Task: estimate the r2SCANh result for cubic C15Mg32Sb [No. 229].
Answer: computed band gap 0.0 eV

Task: estimate the HSE result for cubic La2O7Sn2 [No. 227].
Answer: computed band gap 4.4 eV
In experiments on La2O7Sn2 (Fd-3m), the optical gap is 3.93 eV (cubic, hydrothermal powder, 13 nm crystallites, from absorption edge, UV-vis diffuse reflectance).

Task: estimate the HSE result for TlPrTe2 [R-3m] (remark: 4f levels left out).
Answer: computed band gap 0.9 eV

Q: What does r2SCANh give for Ag16SnSi7S24 [P1]?
A: The computed band gap is 2.3 eV.

Q: What does r²SCAN give for CaAg3In2 [P6/mmm]?
A: The computed band gap is 0.0 eV.

Q: What does G0W0 with spin-orbit coupling give for Ba2AsS3I [Pnma]?
A: The computed band gap is 4.1 eV.

Task: estimate the r²SCAN result for rhombohedral S2ScZr [No. 166] (no spin).
Answer: computed band gap 0.0 eV

Q: What does HSE give for monoclinic BaCaO6SrW [No. 7]?
A: The computed band gap is 4.5 eV.

Q: What does r²SCAN give for monoclinic Cu2O7Sr4 [No. 14]?
A: The computed band gap is 1.1 eV.

Q: What does HSE give for monoclinic Cl4SbTl [No. 14]?
A: The computed band gap is 4.2 eV.

Q: What does r2SCAN+rVV10 give for cubic GePdY2 [No. 225]?
A: The computed band gap is 0.0 eV.

Q: What does HSE give for monoclinic Ge3SbTe5Tl [No. 8]?
A: The computed band gap is 0.3 eV.

Q: What does r²SCAN give for orthorhombic Al5Cu2La [No. 71]?
A: The computed band gap is 0.0 eV.

Q: What does HSE give for tetragonal Ag8Cu8Ge7Hg8MoS32 [No. 82]?
A: The computed band gap is 0.7 eV.

Task: estimate the r2SCAN+rVV10 result for tetragonal BaInSb [No. 129].
Answer: computed band gap 0.0 eV

Task: estimate the HSE06+D3 result for tetragonal Ga4Sb2SnTe [No. 111].
Answer: computed band gap 0.4 eV

Q: What does r2SCANh give for Tl2Hg3Te4 [C2/c]?
A: The computed band gap is 1.6 eV.
When Tl2Hg3Te4 (C2/c) is measured, the optical gap is 0.9 eV (at an unstated temperature).

Q: What does GGA-PBEsol give for CoNiSi4 [R-3m]?
A: The computed band gap is 0.0 eV.

Q: What does DD-RSH-CAM give for cubic Mg3N2 [No. 206]?
A: The computed band gap is 3.3 eV.
Measurements on Mg3N2 (Ia-3) find a band gap of 2.8 eV (anti-bixbyite).

Task: estimate the r²SCAN result for trigonal FHf36 [No. 164] (no spin).
Answer: computed band gap 0.0 eV

Q: What does r²SCAN give for V3SiC2 [P63/mmc]?
A: The computed band gap is 0.0 eV.

Task: estimate the r²SCAN result for SrPrCu2Ge2 [P-3m1] (remark: 4f levels left out).
Answer: computed band gap 0.0 eV

Q: What does HSE give for monoclinic ordered ZnSiAs0.5P1.5 [No. 5]?
A: The computed band gap is 1.9 eV.

Q: What does HSE give for monoclinic Li3O4W [No. 13]?
A: The computed band gap is 1.1 eV.